Simulation summary

With hybrid DFT (HSE06), we obtain for SnSiGe2 (Pmn21) a volume of 25.0 Å³/atom.
With DFT (r2SCAN), we obtain for BaCu2As2 (P4/nmm, No. 129) a volume of 19.9 Å³/atom.
With GFN1-xTB (tight binding), we obtain for Si7C (Pmm2, No. 25) (-1.6% uniaxial strain along [100]) a volume of 18.7 Å³/atom.
With DFT (LDA), we obtain for ZnBiBr (Cmcm) a volume of 29.6 Å³/atom.
With OFR2, we obtain for Ni2Au (I4/mmm, No. 139) a volume of 12.7 Å³/atom.
With LAK, we obtain for CaSnO2S (P4mm, No. 99) a volume of 17.5 Å³/atom.
With optB88-vdW, we obtain for Ca2Sn3O8 (C2/m, No. 12) a volume of 14.4 Å³/atom.
With PET-OMAD-S (machine-learned potential), we obtain for MgPt2 (P-62m, No. 189) a volume of 15.2 Å³/atom.
With MACE-MPA-0 (machine-learned potential), we obtain for GaBP2 (R3m, No. 160) (+0.5% biaxial strain in the (10-10) plane) a volume of 15.9 Å³/atom.
Calculations on Sc4ZrZn (P4/mmm, No. 123) with MACE-MPA-0 (machine-learned potential) yield a volume of 22.5 Å³/atom.
As measured, SrSnO3 (Pnma) has a volume of 13.13 Å³/atom (diffraction). With SevenNet-l3i5 (machine-learned potential), we obtain for SrSnO3 (Cmcm, No. 63) a volume of 13.8 Å³/atom.
With DFT (r2SCAN), we obtain for ordered In0.5Ga0.5N (P3m1, No. 156) (-1% uniaxial strain along [0001]) a volume of 13.4 Å³/atom.
Calculations on LaTi2InC (P4/mmm, No. 123) with DFT (r2SCAN) yield a volume of 20.1 Å³/atom.
With TPSS, we obtain for PtCu (Cmcm) a volume of 13.6 Å³/atom.
With DFT (LDA), we obtain for N2SeS2O2 (C2/c) a volume of 16.0 Å³/atom.
With hybrid DFT (HSE06), we obtain for BaSrCaMoO6 (F-43m, No. 216) a volume of 14.3 Å³/atom.